How well do first-principles methods describe P-AuBr?

### Lattice constant c
| source | value | notes |
|---|---|---|
| r2SCAN+D3(BJ) | 12.49 Å | calculated |
| PBE+D3(BJ) | 12.36 Å | calculated |
| measured | 12.146 Å | diffraction |

### Formation energy
| source | value | notes |
|---|---|---|
| r2SCAN+D4 | -0.129 eV/atom | calculated |
| rev-vdW-DF2 | -0.065 eV/atom | calculated |
| DFT-r2SCAN | -0.167 eV/atom | calculated |
| r2SCAN+rVV10 | -0.106 eV/atom | calculated |
| vdW-DF-cx | -0.027 eV/atom | calculated |
| HSEsol | -0.143 eV/atom | calculated |
| HSE06+D3 | -0.035 eV/atom | calculated |
| PBE+D3(BJ) | -0.179 eV/atom | calculated |
| measured | -14 kJ/mol, or -0.07255 eV/atom | formation enthalpy, powder, 298.15 K, evaluated thermochemical table |

### Lattice constant a
| source | value | notes |
|---|---|---|
| rev-vdW-DF2 | 4.177 Å | calculated |
| PBE+D3(BJ) | 4.205 Å | calculated |
| r2SCAN+D3(BJ) | 4.196 Å | calculated |
| measured | 4.296 Å | diffraction |

### Volume
| source | value | notes |
|---|---|---|
| DFT (LDA) | 25.06 Å³/atom | calculated |
| HSE06+D3 | 26.87 Å³/atom | calculated |
| PBE+D4 | 27.34 Å³/atom | calculated |
| vdW-DF-C09 | 26.36 Å³/atom | calculated |
| r2SCAN+D4 | 27.9 Å³/atom | calculated |
| DFT-r2SCAN | 29.3 Å³/atom | calculated |
| PET-OMat-S+D3(BJ) (machine-learned potential) | 27.18 Å³/atom | calculated |
| optB88-vdW | 28.1 Å³/atom | calculated |
| PBE+D3(BJ) | 27.29 Å³/atom | calculated |
| SevenNet-0+D3(BJ) (machine-learned potential) | 27.25 Å³/atom | calculated |
| PET-OMAD-S+D3(BJ) (machine-learned potential) | 24.55 Å³/atom | calculated |
| vdW-DF-cx | 27.09 Å³/atom | calculated |
| r2SCAN+rVV10 | 27.21 Å³/atom | calculated |
| MACE-MPA-0+D3(BJ) (machine-learned potential) | 27.45 Å³/atom | calculated |
| measured | 28.02 Å³/atom | diffraction |